HISS predicts that Ba2ZnBi2(1 0 0) surface (Cmc2_1, #36) (9.7 Å film) has a calculated smallest direct gap of 0.938 eV.
HISS gives LaCoN3 (C2/m) a calculated smallest direct gap of 2.163 eV.
r2SCAN+SOC gives RuOsTe4 (P2/m, #10) a calculated smallest direct gap of 1.206 eV.
Measurements on bulk Ge2SSe (alloy, Pnma) find a smallest direct gap of 1.38 eV (polarised absorption and photoreflectance). HSE06 hybrid DFT gives a sheet of Ge2SSe (P21/c) (1 layer) a calculated smallest direct gap of 2.024 eV.
Measurements on As2Se3 (phase not stated) find a smallest direct gap of 2.2 eV (single crystal, optical absorption and photoconduction). r2SCAN+D3(BJ) predicts that As2Se3 (C2/m, #12) has a calculated smallest direct gap of 0.814 eV.
HSE06 hybrid DFT predicts that Pb4S3Se(0 1 0) surface (P2_1/m, #11) (6.3 Å film) has a calculated smallest direct gap of 1.585 eV.
HSE06 hybrid DFT predicts that a (010) film of TlCdSb (about 10 Å thick, with In for the outermost Tl) has a calculated smallest direct gap of 0.616 eV.
HISS gives an atomically thin sheet of Cu2SnCl6 (R3, #146) (4 layers) a calculated smallest direct gap of 2.889 eV and a hole mass (harmonic mean over directions) of 1.593 m_e.